First-principles data

Compound & Symmetry & System & Theory & Theoretical band gap [eV] & measured \\
\hline
MnReF$_{6}$ & P2/c, No. 13 & - & r2SCAN+U & 2.5 & - \\
C$_{18}$H$_{16}$N$_{4}$S$_{2}$ & P2$_{1}$/c, No. 14 & - & HSE06+D3 & 1.3 & - \\
MgAl$_{2}$SbAsSe$_{4}$ & R3m, No. 160 & - & G0W0 with spin-orbit coupling & 2.0 & - \\
TaMoFe4 & F-43m & - & r2SCAN meta-GGA & 0.0 & - \\
bismuth zinc titanate & P312, No. 149 & - & G0W0 with spin-orbit coupling & 3.1 & - \\
Li$_{8}$AsCl$_{5}$ & C2/m, No. 12 & - & HSE06 hybrid DFT & 4.0 & - \\
LaTi3O6 & Cc & - & r2SCAN+U & 1.3 & - \\
W$_{2}$NiC$_{2}$ & Fmm2, No. 42 & - & r2SCAN meta-GGA & 0.0 & - \\
BaAs$_{2}$O$_{6}$ & Fd$\bar{3}$m, No. 227 & - & DD-RSH-CAM with spin-orbit coupling & 4.7 & - \\
Li6Mn2ON2S & Pc & - & HSE06 hybrid DFT & 2.0 & - \\
AgAlTi$_{2}$O$_{6}$ & Pbam, No. 55 & - & r2SCAN meta-GGA & 2.0 & - \\
Sc$_{2}$VNiOs$_{4}$B$_{2}$ & P4/mbm, No. 127 & - & DFT (PBEsol) & 0.0 & - \\
Al$_{2}$Nb$_{6}$O$_{11}$ & P$\bar{3}$m1, No. 164 & spin-restricted & r2SCAN+U & 1.0 & - \\
HfMoFeCo$_{3}$Al$_{2}$ & Pmm2, No. 25 & - & r2SCAN meta-GGA & 0.0 & - \\
GaTi$_{2}$TaO$_{8}$ & P2/c, No. 13 & - & r2SCANh & 4.5 & - \\
YCuS$_{2}$ & I$\bar{4}$2d, No. 122 & - & HSE06 hybrid DFT & 2.4 & - \\
Ni$_{12}$Ga$_{7}$GeAs$_{4}$ & Pm, No. 6 & - & r2SCAN meta-GGA & 0.0 & - \\
ordered Zr$_{0.5}$Ti$_{0.5}$O$_{2}$ & C2/m, No. 12 & - & HSE06 hybrid DFT & 4.7 & Zr0.5Ti0.5O2 (alloy, Pbcn): band gap = 3.65 eV (diffuse reflectance at room temperature) \\
TiRuO$_{4}$ & I4$_{1}$md, No. 109 & - & r2SCANh & 1.0 & - \\
PdSi2P3 & Imm2 & - & r2SCAN meta-GGA & 0.0 & - \\
Sc$_{3}$AlTe$_{6}$ & P$\bar{1}$, No. 2 & spin-restricted & r2SCAN+rVV10 & 0.8 & - \\
Ca3Zr2As3 & I4/mmm & - & r2SCAN meta-GGA & 0.0 & - \\
SiTeSe & C2/m, No. 12 & - & G0W0 with spin-orbit coupling & 2.1 & - \\
Fr$_{5}$BiH$_{2}$ & Cmmm, No. 65 & - & HSE06 hybrid DFT & 0.6 & - \\